According to HSE06, TaNi intermetallic (P4/nmm) (remark: without LO-TO splitting) has a highest optical phonon frequency at Γ of 233 cm^-1.
According to PET-OMAD-S (machine-learned potential), In2AlGaTe4 (indium aluminum gallium telluride) (P1) (remark: without LO-TO splitting) has a highest optical phonon frequency at Γ of 314 cm^-1.
At the PET-OMAD-S (machine-learned potential) level, CaSn2S3 (I4/mmm) (remark: without LO-TO splitting) shows a highest optical phonon frequency at Γ of 224 cm^-1.
According to LDA, Li2O (lithium oxide) (P42/mnm) (remark: without LO-TO splitting) has a highest optical phonon frequency at Γ of 726 cm^-1. As measured, Li2O (antifluorite, Fm-3m) has a highest zone-centre phonon of 520 cm⁻¹ (powder, Raman spectroscopy).
According to PET-OMAD-S+D3(BJ) (machine-learned potential), Li2AgAuZrS4 (I222) (remark: without LO-TO splitting) has a highest optical phonon frequency at Γ of 479 cm^-1.
At the PET-OMat-S (machine-learned potential) level, CaNi4O8 (calcium nickel oxide) (R-3m) (-1.5% uniaxial strain parallel to [0001]) (remark: without LO-TO splitting) shows a highest optical phonon frequency at Γ of 621 cm^-1.
According to PBEsol, Sn4Si3C (P3m1) (+2.25% equibiaxial strain in (0001)) (remark: without LO-TO splitting) has a highest optical phonon frequency at Γ of 526 cm^-1.
At the PBEsol level, rhombohedral Ba2BiSbO6 (+1% equibiaxial strain in (0001)) (remark: without LO-TO splitting) shows a highest optical phonon frequency at Γ of 643 cm^-1.
At the PET-MAD-S 1.6 (machine-learned potential) level, W3SiGe5 (C2) (+3.6% [001]/[010] shear strain) (remark: without LO-TO splitting) shows a highest optical phonon frequency at Γ of 355 cm^-1.
At the PET-OMat-S (machine-learned potential) level, Cu2P (Fm-3m) (remark: without LO-TO splitting) shows a highest optical phonon frequency at Γ of 276 cm^-1.
According to PBEsol, Ag3VS3Se (R3m) (remark: without LO-TO splitting) has a highest optical phonon frequency at Γ of 392 cm^-1.
At the PBEsol level, Al7NAs6 (R3) (remark: without LO-TO splitting) shows a highest optical phonon frequency at Γ of 562 cm^-1.
According to LDA, YSH (P63/mmc) (+2% biaxial strain in the (11-20) plane) (remark: without LO-TO splitting) has a highest optical phonon frequency at Γ of 1261 cm^-1.
At the HSE06 level, MgCd2Zn4O7 (magnesium cadmium zinc oxide) (Cm) (remark: without LO-TO splitting) shows a highest optical phonon frequency at Γ of 564 cm^-1.
According to PBEsol, In4AlAsSb4 (R3m) (remark: without LO-TO splitting) has a highest optical phonon frequency at Γ of 308 cm^-1.
According to MACE-MPA-0+D3(BJ) (machine-learned potential), AlScGe2O7 (C2) (remark: without LO-TO splitting) has a highest optical phonon frequency at Γ of 888 cm^-1.